Computed values

Calculations on monoclinic yttrium sesquioxide (Y₂O₃) (C2/m, monoclinic) with PBEsol yield a V/N of 13.3 Å3/atom. In the lab, Y2O3 (Ia-3) shows a volume of 14.81 Å³/atom (diffraction).